DFT results

LDA run on GeP2 (space group Pa-3, no. 205) finished: atomic volume = 17.1 Å³/atom
r2SCAN run on Mo2Ru4AgAl (space group R-3m), -1.2% uniaxial strain along [0001] finished: atomic volume = 14.4 Å³/atom
r2SCAN run on Na2ScGaS4 (space group I-4, no. 82) finished: atomic volume = 24.8 Å³/atom
HSE06 run on Sc4CS3 (space group Cmmm, no. 65) finished: atomic volume = 16.4 Å³/atom
r2SCAN run on Mg2Hg4Se5Te (space group P3m1, no. 156) finished: atomic volume = 29.5 Å³/atom
LDA run on Cs2SeN2 (space group R-3m, no. 166) finished: atomic volume = 27.4 Å³/atom
LDA run on CaScCu2Pb2 (space group P-3m1) finished: atomic volume = 20.7 Å³/atom
TM run on RuIrGa2 (space group Fm-3m) finished: atomic volume = 13.5 Å³/atom
HISS run on Nb2B (space group R3m, no. 160) finished: atomic volume = 14.0 Å³/atom
r2SCAN+rVV10 run on hcp Fe (space group P63/mmc), -0.75% biaxial strain in the (11-20) plane finished: atomic volume = 9.7 Å³/atom; vs experiment: unstrained Fe (Im-3m): volume = 11.73 Å³/atom (diffraction)
PBEsol run on HfZr2MoN4 (space group Pmmm, no. 47) finished: atomic volume = 11.2 Å³/atom
r2SCAN+D3(BJ)-ATM run on KBO2 (space group I-42d, no. 122) finished: atomic volume = 9.9 Å³/atom; vs experiment: KBO2 (R-3c): volume = 14.37 Å³/atom (diffraction)
PET-MAD-S 1.6 (machine-learned potential) run on In4PN3 (space group Cm) finished: atomic volume = 17.8 Å³/atom
SCAN+rVV10 run on orthorhombic CsSnBr3 (space group Pnma) finished: atomic volume = 35.9 Å³/atom
r2SCAN+rVV10 run on L12 TiPt3 (space group Pm-3m, no. 221), at 12 GPa finished: atomic volume = 14.4 Å³/atom; vs experiment: TiPt3 (Pm-3m) at ambient pressure: volume = 14.80 Å³/atom (diffraction)
PBEsol run on LuSc2AlN4 (space group R3m) finished: atomic volume = 10.9 Å³/atom